DFT results

When Fr2NaSbCl6 (space group Fm-3m) is calculated with HSE06 hybrid DFT, the calculated band gap is 3.88 eV.

We ran HSE06 hybrid DFT on orthorhombic Ca2ZnSnO5 (space group Cmc21, #36) and found that its calculated band gap is 3.72 eV.

When monoclinic MgZr2 (space group C2/m, #12) is calculated with r2SCAN meta-GGA, the calculated band gap is 0.00 eV.

We ran r2SCAN meta-GGA on hexagonal Mn (space group P63/mmc, #194) and found that its calculated band gap is 0.00 eV. When Mn (P4132) is measured, the band gap is 0 eV (a metal, no gap).

We ran r2SCAN meta-GGA on ScIrPdAl (space group F-43m) and found that its calculated band gap is 0.00 eV.

We ran r2SCAN meta-GGA on tetragonal ScIn3F6 (space group I4/m, #87) and found that its calculated band gap is 2.16 eV.

When trigonal Ba3CrPu2O9 (space group P-3m1, #164) is calculated with HSE06 hybrid DFT, the calculated band gap is 1.73 eV.

When monoclinic AgC4O2Br2 (space group P21/c, #14) is calculated with r2SCAN+rVV10, the calculated band gap is 2.82 eV.